Simulation summary

Formula; Space group; System; Functional; Remark; Result; observed
NaCl-type HoBi; -; (0 0 1) surface plane, thickness t = 6.3 Å; PBE; -; theoretical band gap 0.00 eV; bulk HoBi (Fm-3m): band gap = 0 eV (metallic, no gap)
monoclinic ZrTa4C5; C2/m, #12; -; PET-MAD-S 1.6 (machine-learned potential); without LO-TO splitting; highest zone-center phonon 636 cm-1; -
cubic Cs2AgAlCl6; Fm-3m, #225; neutral antisite Ag on the Al sublattice, pure-element reservoirs, 40-atom supercell; PBE+D3(BJ); doubtful: it includes the strain energy of another functional's geometry; formation energy 4.49 eV; -
15R-ZnS; R3m; (11-20) surface, 3.8 Å film; PBEsol; -; surface energy 0.42 J/m2; -
orthorhombic Ta3Mo2; Fmmm, #69; (0 1 0) surface plane, thickness t = 4.6 Å; BLYP; doubtful: it includes the strain energy of another functional's geometry; surface energy 2.09 J/m2; -
tetragonal LiAl3; I4/mmm, #139; (1 0 0) surface plane, thickness t = 12.1 Å; PBE; -; theoretical band gap 0.00 eV; -
BP; -; neutral antisite B on the P sublattice in a sheet, supercell of 32 atoms; PBE; -; ionization potential 5.36 eV; -
NiO8ICl; R3; sheet, 2 layers; r²SCAN+rVV10; -; magnetic moment 0.18 μB/atom; -
MgPb; -; thin (100)-oriented layer, thickness: approx. 11 Å, indexing: ordered cell; WC; -; density of states within about 0.2 eV of the Fermi level 0.456 states/eV per atom; -
tetragonal Y2Sc3N5; I4/mmm, #139; (1 1 0) surface plane, thickness t = 9.3 Å; PBEsol; -; "mean distance to the nearest neighbour 2.220 Å; distance between the film's outermost nuclei 7.181 Å; shortest distance between two atoms 2.145 Å"; -
tetragonal ordered Ge0.5Si0.5O2; I-4, #82; neutral vacancy on the O sublattice, supercell of 30 atoms; PBE; -; "mean outward shift of the defect site's first shell of neighbours -0.294 Å; largest shift of a host atom 0.611 Å"; -
W2MoS6O3; Cmmm; -; PBE; -; density of states within about 0.4 eV of the Fermi level 0.337 states/eV per atom; -